Task: estimate the PBEsol result for zinc-blende ZnS (-1.5% equibiaxial strain in (001)).
Answer: volume 19.0 Å³ per atom
In experiments on unstrained ZnS (F-43m), the volume is 20.51 Å³/atom (diffraction).

Q: What does optB88-vdW give for CsCl-type LuMg?
A: The volume is 25.0 Å³ per atom.
In the lab, it shows a volume of 25.33 Å³/atom (diffraction).

Task: estimate the r2SCAN result for Ti2RuCu (P4/mmm).
Answer: volume 14.3 Å³ per atom

Task: estimate the RPBE result for PbF2 (Fm-3m).
Answer: volume 19.0 Å³ per atom
Experiment gives it a volume of 17.38 Å³/atom (diffraction).

Task: estimate the Tersoff (force field) result for ZnO (F-43m) (-2% equibiaxial strain in (001)).
Answer: volume 11.6 Å³ per atom
In the lab, unstrained ZnO (P63mc) shows a volume of 11.90 Å³/atom (293 K, diffraction).

Task: estimate the revPBE result for Mg4SnGe (P4/mmm).
Answer: volume 24.9 Å³ per atom

Task: estimate the PBEsol result for Y3Mg2Tl (P-3m1).
Answer: volume 26.1 Å³ per atom

Task: estimate the EAM (force field) result for fluorite-type PtAl2 (Fm-3m) (+1.6% biaxial strain in the (110) plane).
Answer: volume 16.8 Å³ per atom
Measurements on unstrained PtAl2 (Fm-3m) find a volume of 17.20 Å³/atom (diffraction).

Q: What does PBE give for hcp Lu?
A: The volume is 29.0 Å³ per atom.
When it is measured, the volume is 29.50 Å³/atom (diffraction).

Task: estimate the PBEsol result for NiTi2 (P-3m1).
Answer: volume 14.4 Å³ per atom
Measurements on NiTi2 (Fd-3m) find a volume of 14.94 Å³/atom (diffraction).

Q: What does PBEsol give for NaLi2Y3S6 (C2/m)?
A: The volume is 20.5 Å³ per atom.

Task: estimate the PBEsol result for Mg2Si (Fm-3m) (+3% uniaxial strain along [111]).
Answer: volume 21.5 Å³ per atom
As measured, unstrained Mg2Si (Fm-3m) has a volume of 21.34 Å³/atom (diffraction).